First-principles data

Compound; Space group; Functional; Remark; Formation energy [eV/atom]; lab value
tetragonal Ga4AgNi; P4/mmm; SevenNet-l3i5 (machine-learned potential); doubtful: it relaxed to a cell whose proportions differ from the given one's by over 8%; -0.19; -
tetragonal Ga2InLu2N5; I4mm; PET-OMAD-S (machine-learned potential); -; -0.65; -
cubic AlGaCuAu; F-43m; N12; -; -0.10; -
orthorhombic InTi2; Cmcm; GGA-PBEsol; -; -0.18; -
rhombohedral CuLu5Se6S2; R3m; PET-MAD-S 1.6 (machine-learned potential); -; -1.87; -
rhombohedral BiCuRb2Cs3Sb; R3m; PBEsol+D3(BJ); doubtful: it includes the strain energy of another functional's geometry; -0.34; -
monoclinic AlOsO4; P21/c; r²SCAN; doubtful; -1.98; -
InY2Pd3; P4/mmm; r2SCAN+SOC; -; -0.80; -
rhombohedral ZrAl2SrO6; R32; RPA@r2SCAN; -; -3.32; -
NbW3Se7Te; P3m1; r2SCAN+D3(BJ); -; -0.62; -
TaNbInC; P-3m1; AM05; -; -0.49; -
orthorhombic Cu3AsSe4; Pmn21; GGA-PBEsol; -; -0.12; Cu3AsSe4 (I-42m): formation enthalpy = -150 kJ/mol, or -0.19 eV per atom (at 298 K, by electromotive force measurements)
MgTl2CdF6; P4/mmm; HSE06; -; -2.51; -
Au3InSbBi; P21/m; MACE-MPA-0 (machine-learned potential); -; -0.08; -
orthorhombic Co3Cr; Pmmm; MACE-MPA-0 (machine-learned potential); -; 0.07; -
rhombohedral GaAgS2; R-3m; r²SCAN; -; -0.48; GaAgS2 (I-42d): formation enthalpy = -302.8 kJ/mol (298 K, EMF)